Computed values

At the PET-OMat-S (machine-learned potential) level, RhAl2 (space group Fm-3m) shows a volume of 17 Å³ per atom.

At the DFT (PBEsol) level, PbCdSSe (space group P4/mmm) (remark: without LO-TO splitting) shows a top optical phonon of 173 cm⁻¹.

According to PBE0@PBE, ZrSiC2 (space group P3m1) has a computed band gap of 1.8 eV.

According to PBE+D3(BJ), AlCl3 (aluminum trichloride) (space group C2/m) has a volume of 22 Å³ per atom. Experimentally, AlCl3 (C2/m) has a volume of 22.09 Å³/atom (diffraction).